EuLiPSe4 in Ama2, no. 40 was studied in HSE06+D3, where its heat of formation equals -1.06 eV/atom. ZrCuRbSe3 in Cmcm, no. 63 (structure from r2SCAN with the rVV10 vdW correction) was studied in PBE0, where its calculated bandgap energy equals 1.64 eV. Experimentally, it has a band gap of 0.95 eV (diffuse reflectance). B2 RhHf was studied in revPBE+D3, where its lattice constant a equals 3.231 Å. In experiments on it, a = 3.227 Å (CsCl type, X-ray diffraction). Pb5Ge3O11 in P3 was studied in rev-vdW-DF2, where its aggregate shear modulus equals 22.3 GPa, its E_iso equals 55.9 GPa, its polycrystalline Poisson's ratio ν equals 0.256, its elastic stiffness constant C11 equals 66.9 GPa, its elastic stiffness constant C12 equals 25.2 GPa and its elastic stiffness constant C13 equals 18.1 GPa. In experiments on it, the shear modulus is 23.91 GPa (trigonal, single crystal, 298 K, Hill average of single-crystal constants, adiabatic, resonance), the Poisson's ratio is 0.248 (trigonal, single crystal, 298 K, Hill average of single-crystal constants, adiabatic, resonance), the C11 is 67.8 GPa (298 K, ultrasonic pulse superposition), the C12 is 25.2 GPa (298 K, ultrasonic pulse superposition) and the C13 is 18.9 GPa (298 K, ultrasonic). Within r²SCAN, AlB2-type TaB2 in P6/mmm, no. 191 is found to have a cohesive energy per atom of 7.46 eV/atom. In the lab, it shows a cohesive energy of 502.9 kcal/mol (derived from formation enthalpy at 298 K). Within r2SCANh, BiSeI in Pnma, no. 62 (structure from r2SCAN with the rVV10 vdW correction) is found to have a calculated min. direct gap of 2.32 eV. As measured, BiSeI (Pnma) has a smallest direct gap of 1.39 eV (film, room-temperature photoluminescence peak). Within LAK, almandine garnet Al2Fe3Si3O12 is found to have a lattice constant a of 11.583 Å. Measurements on Al2Fe3Si3O12 (Ia-3d) find a = 11.52 Å (almandine). bowieite (Rh2S3) was studied in HSEsol, where its calculated min. direct gap equals 1.15 eV. When it is measured, the band gap is 0.8 eV (orthorhombic, thermal gap).